| crystal | space group | case | method | remark | result | measured |
|---|---|---|---|---|---|---|
| WTaN₂ | Pmm2 | - | DFT-PBE | - | heat of formation -0.62 eV per atom | - |
| θ-Al2O3 | C2/m | - | WC | - | calculated minimum direct band gap 4.858 eV | Al2O3 (alpha (corundum), R-3c): optical gap = 8.7 eV (optical absorption) |
| Pb₃Sn₂Si₃ | Cm | - | DFT (r2SCAN) | - | DOS near E_F (about ±0.2 eV) 0.214 states/eV per atom | - |
| WTiLi₂O₆ | R3 | +2.4% uniaxial strain along [0001] | DFT-PBE | - | total energy per atom referenced to zero strain 3.334 meV atom⁻¹; uniaxial normal stress (compression negative) 4.458 GPa | - |
| FeMo | Cmme | -1% uniaxial strain along [100] | DFT (LDA) | - | DOS near E_F (about ±0.2 eV) 0.782 states/eV per atom; spin polarization near E_F 2.89 %; highest spin magnetic moment among all atomic sites 2.165 μB | - |
| ZnCdMg₂O₄ | P4/mmm | - | DFT (r2SCAN) | - | conduction-band effective mass 0.24 m_0 | - |
| realgar (AsS) | P21/c | - | rev-vdW-DF2 | - | reciprocal of the direction-averaged inverse hole effective mass 1.182 m_0 | - |
| Al₂InScO₆ | R3 | - | MACE-MPA-0+D3(BJ) (machine-learned potential) | - | Voigt–Reuss–Hill shear modulus 101.2 GPa; VRH-averaged elastic modulus E 254.8 GPa; elastic constant C11 372.5 GPa; elastic constant C12 159.8 GPa; elastic constant C13 92.16 GPa; elastic constant C33 229.0 GPa | - |
| Sb2S3 | Pnma | +0.75% uniaxial strain along [010] | PBE+D3(BJ) | - | d_max from S to its first coordination shell 2.674 Å; average lateral strain -0.256 % | - |
| SnMoSi | P3₂12 | - | r²SCAN+D3(BJ) | doubtful: the gap is so narrow that the bands may be inverted | reciprocal of the direction-averaged inverse hole effective mass 0.629 m_0 | - |
| MnP-type FeP | - | +3% biaxial strain in the (001) plane | PET-OMat-S (machine-learned potential) | - | average volume per atom 11.8 Å³/atom | unstrained FeP (Pnma): volume = 11.80 Å³/atom (diffraction) |
| Ag5As | R32 | +0.8% biaxial strain in the (0001) plane | DFT-PBEsol | - | cell length a 5.073 Å; c-axis length 13.80 Å; crystallographic density D_x 9.952 g cm⁻³; ⟨d_NN⟩ 2.847 Å; shortest As–neighbor distance in the first coordination shell 2.854 Å; d_max from As to its first coordination shell 2.929 Å | - |
| GeO₂ | C222₁ | - | PBE0@PBE | - | calculated band-gap energy 6.19 eV | GeO2 (rutile, P42/mnm): band gap = 4.68 eV |
| W2V5N7 | P-6m2 | - | DFT-PBEsol | - | average volume per atom 8.9 Å³/atom | - |
| Heusler LaAu2In | Fm-3m | - | DFT-PBEsol | - | average volume per atom 22.5 Å³/atom | - |
| B1 PbS | - | - | B3LYP | - | calculated band-gap energy 1.53 eV | band gap = 0.4 eV (galena) |
| wurtzite BeO | P63mc | +2.4% biaxial strain in the (0001) plane | DFT-PBE | - | calculated band-gap energy 6.94 eV | unstrained BeO (wurtzite, P63mc): band gap = 10.63 eV (77 K, direct) |
| Hg₂Cs₂Sb₂SeS₅ | Cm | - | HSE06@PBE | - | calculated minimum direct band gap 2.099 eV | - |
| GaAl2P2N | Imm2 | - | DFT-PBEsol | without LO-TO splitting | highest optical phonon frequency at Γ 527 1/cm | - |
| TiW₃S₆Se₂ | Imm2 | - | rev-vdW-DF2 | - | heat of formation -0.96 eV per atom | - |
| Mn3VGeO7 | P63 | - | PBE+U | - | cell length a 8.262 Å; c-axis length 4.982 Å | - |
| Mg3GeO4 | Cm | - | vdW-DF2 | - | reciprocal of the direction-averaged inverse hole effective mass 2.086 m_0 | - |
| Ba3Ti2SnO9 | Pmm2 | +0.8% uniaxial strain along [100] | DFT-PBE | - | calculated band-gap energy 1.92 eV | - |
| MoS₂ | - | ultrathin sheet, +2% uniaxial strain along a shortest lattice vector, other dimensions held | DFT-PBE | - | ⟨d_NN⟩ 2.411 Å; thickness t measured between outermost atomic centres 3.105 Å; shortest S–neighbor distance in the first coordination shell 2.411 Å; d_max from S to its first coordination shell 2.425 Å | - |